| formula | symmetry | case | functional | result | lab value |
|---|---|---|---|---|---|
| monoclinic FeRbSe2 | C2/c, #15 | +1.6% biaxial (010) strain at constant perpendicular cell length | DFT (r2SCAN) | Γ-point frequency of the computational cell's topmost phonon branch 292.9 cm^-1; largest on-site spin moment 3.463 μB; ΔE vs. the undeformed cell 2.438 meV atom⁻¹; half-trace of the in-plane stress tensor (compression negative) 0.770 GPa | unstrained FeRbSe2 (C2/c): ordered moment = 2.66 μB (powder, for Fe, neutron diffraction) |
| monoclinic AuK4Br2Cl | P2/m, #10 | - | PET-OMAD-S (machine-learned potential) | lowest q = 0 optical phonon frequency ν_opt (minus sign if imaginary) 32.62 cm^-1 | - |
| cubic InPd3 | Pm-3m, #221 | under uniaxial strain of -1.6% in the [110] direction | SevenNet-0 (machine-learned potential) | lowest q = 0 optical phonon frequency ν_opt (minus sign if imaginary) 101.7 cm^-1 | - |
| tetragonal CuIr2Ru | P4/mmm, #123 | - | OFR2 | mean atomic volume 13.3 Å^3/atom | - |